DFT results

r2SCAN+rVV10 run on Ge3SbGaTe6 [R3m] finished: atomic volume = 28 Å³ per atom
DFT-PBEsol run on VMo3Cu4Al4 [I4mm] finished: density of electronic states g(E) within roughly 0.4 eV on either side of the Fermi level = 0.477 states/eV per atom, arithmetic mean of the Voigt and Reuss shear moduli = 62.71 GPa, Young's modulus (Voigt–Reuss–Hill average) = 167.0 GPa, highest Gamma-point phonon wavenumber of the calculated cell = 319.7 cm^-1, formation energy referenced to the P4/nmm phases of VCuAl and MoCuAl = 3.281 meV atom⁻¹, Poisson's ratio νH in the Hill approximation = 0.332
DFT (r2SCAN) run on strontium tetrasulfide (SrS4) [P2/m] (remark: doubtful) finished: lattice parameter β (conventional cell) = 100.2 deg
hybrid DFT (HSE06) run on Nb2FePtSn2 [I-42d], -1.5% equibiaxial strain in (100) (remark: without LO-TO splitting) finished: maximum zone-center phonon frequency (no LO-TO splitting) = 287 cm^-1
DFT (LDA) run on Ni4MnCu3 [Fmm2] finished: theoretical energy gap = 0.0 eV
DFT-PBEsol run on Mg2ZnSi [Amm2] finished: bulk resistivity at room temperature = 9 μΩ cm
DFT-PBEsol run on lanthanum orthoantimonate (LaSbO4) [Cmmm] finished: atomic volume = 15 Å³ per atom
hybrid DFT (HSE06) run on ZrRuNiMg [F-43m] finished: density of electronic states g(E) within roughly 0.2 eV on either side of the Fermi level = 0.205 states/eV per atom, average vF = 4.657 10⁵ m/s, arithmetic mean of the Voigt and Reuss shear moduli = 73.25 GPa, Young's modulus (Voigt–Reuss–Hill average) = 189.0 GPa, c11 = 239.2 GPa, c12 = 105.4 GPa
DFT (LDA) run on Cd4ZnSeTe4 [I-4m2], -2.25% biaxial strain in the (001) plane finished: atomic volume = 31 Å³ per atom
DFT-PBEsol run on zinc-blende aluminium arsenide [F-43m], at a pressure of 6 GPa (remark: without LO-TO splitting) finished: maximum zone-center phonon frequency (no LO-TO splitting) = 384 cm^-1 [observed: AlAs (zinc blende, F-43m) at ambient pressure: highest zone-centre phonon = 363 cm⁻¹ (Raman)]
hybrid DFT (HSE06) run on In2B2PSb3 [P3m1] finished: density of electronic states g(E) within roughly 0.2 eV on either side of the Fermi level = 0.121 states/eV per atom
DFT-PBEsol run on MgSc3Mn2 [P4/mmm] finished: theoretical energy gap = 0.0 eV